DFT results

Task: estimate the LAK result for the (100) surface of GeSiO4 in P21 (4.4 Å film).
Answer: electron affinity 3.70 eV

Task: estimate the PBEsol result for the (1 1 0) surface plane of sphalerite (SZn) (film 3.8 angstroms in thickness).
Answer: electron affinity 3.26 eV
In experiments on it, the electron affinity is 3.8 eV ((110) face, photoemission ionisation energy minus band gap).

Task: estimate the PBEsol result for an AsIn4NP2(11-20) slab in R3m (film 6.1 angstroms in thickness).
Answer: electron affinity 4.48 eV

Q: What does r2SCAN give for the (100) surface of Bi2NbVO8 in I-4m2 (11.1 Å film)?
A: The electron affinity is 4.63 eV.

Q: What does HSE06@PBE give for a rock-salt ILi(0 0 1) slab (film 8.9 angstroms in thickness)?
A: The electron affinity is 1.42 eV.
When ILi (Fm-3m) is measured, the electron affinity is 1.4 eV.

Q: What does optB86b-vdW give for a 2D form of PtS3Se3Sn2 in Cm (1-layer) (remark: doubtful)?
A: The electron affinity is 4.87 eV.

Q: What does PBE give for an O4TiW(0 0 1) slab in P21/c (film 9.8 angstroms in thickness)?
A: The electron affinity is 4.60 eV.

Task: estimate the AM05 result for an ordered Ge0.25Si0.75(11-20) slab in R3m (H-passivated thin film, t = 3.9 Å).
Answer: electron affinity 2.85 eV

Task: estimate the PBE result for an ordered Ga0.5Al0.5N(11-20) slab in P3m1 (film 7.9 angstroms in thickness).
Answer: electron affinity 3.49 eV

Q: What does PBE+D3(BJ) give for a 2D form of ordered W0.5Mo0.5SSe in Cm (number of layers: 2) (remark: doubtful)?
A: The electron affinity is 3.85 eV.

Q: What does PBE give for a 2D form of S4SnZr?
A: The electron affinity is 6.28 eV.

Q: What does r2SCAN+rVV10 give for a 2D form of rhombohedral I3Sb (number of layers: 3)?
A: The electron affinity is 3.91 eV.

Task: estimate the rVV10 result for a 2D form of orthorhombic PdS2 (number of layers: 2).
Answer: electron affinity 4.57 eV

Q: What does BLYP+D3 give for the (100) surface of In2SeS in Pmn21 (6.1 Å film)?
A: The electron affinity is 4.17 eV.

Task: estimate the PBEsol result for a (110) film of ThSiO4 (about 13 Å thick, with S for the outermost O).
Answer: electron affinity 3.87 eV

Task: estimate the PBE result for the (110) surface of Ba2YTaO6 in Fm-3m (12.0 Å film).
Answer: electron affinity 2.84 eV

Q: What does PBE give for a 2D form of Sb2SnTe4 in R-3m (number of layers: 2)?
A: The electron affinity is 4.40 eV.

Task: estimate the HSEsol result for the (0 1 0) surface plane of ferroselite (FeSe2) (film 8.7 angstroms in thickness) (remark: doubtful).
Answer: electron affinity 4.83 eV

Task: estimate the r2SCAN result for the (0001) surface plane of quartz (O2Si) in P3221 (film 9.1 angstroms in thickness).
Answer: electron affinity 4.39 eV
In the lab, O2Si (amorphous) shows an electron affinity of 0.9 eV (298 K).

Q: What does LAK give for an antifluorite K2S(1 1 1) slab (film 8.6 angstroms in thickness)?
A: The electron affinity is 1.03 eV.

Task: estimate the HSE06@PBE result for a 2D form of ordered In0.5Ga0.5Se0.5Te0.5 in Cm (number of layers: 2) (remark: doubtful).
Answer: electron affinity 4.05 eV

Task: estimate the HSE06@PBE result for a 2D form of S2Se4Sn3 in Cm (1-layer) (remark: doubtful).
Answer: electron affinity 4.94 eV

Task: estimate the PBE result for a 2D form of AsB in P-6m2 (number of layers: 2) (remark: doubtful).
Answer: electron affinity 4.37 eV

Q: What does PBEsol+D3 give for an ordered Ga0.2Al0.8P(11-20) slab in R3m (film 7.7 angstroms in thickness)?
A: The electron affinity is 4.29 eV.

Q: What does AM05 give for the (110) surface of Ge in I4/mmm (12.2 Å film, hydrogen-capped)?
A: The electron affinity is 3.42 eV.

Q: What does LDA give for a 2D form of PtS2Se2Sn in P2/m (number of layers: 2)?
A: The electron affinity is 4.98 eV.

Task: estimate the PBE result for a layered hexagonal NSc(11-20) slab (film 5.5 angstroms in thickness).
Answer: electron affinity 2.15 eV

Q: What does PBE give for a CoF4Li(0 1 0) slab in P21/c (film 9.6 angstroms in thickness) (remark: not the ground state)?
A: The electron affinity is 7.67 eV.

Q: What does PBE+D3 give for an AsPSiZn(11-20) slab in R3m (film 7.8 angstroms in thickness)?
A: The electron affinity is 4.85 eV.

Task: estimate the HSEsol result for a thin film exposing the (11-20) face of F4NaY (parent-cubic {110} orientation, thickness of about 8 Å, with replacement of the outermost yttrium by thallium).
Answer: electron affinity 3.79 eV

Q: What does r2SCAN+D3(BJ)-ATM give for a 2D form of ordered Hf0.5Zr0.5S2 in P2/m (number of layers: 3)?
A: The electron affinity is 5.27 eV.

Task: estimate the PBEsol result for a GeO4Zr(1 0 0) slab in Cmmm (film 6.6 angstroms in thickness).
Answer: electron affinity 6.32 eV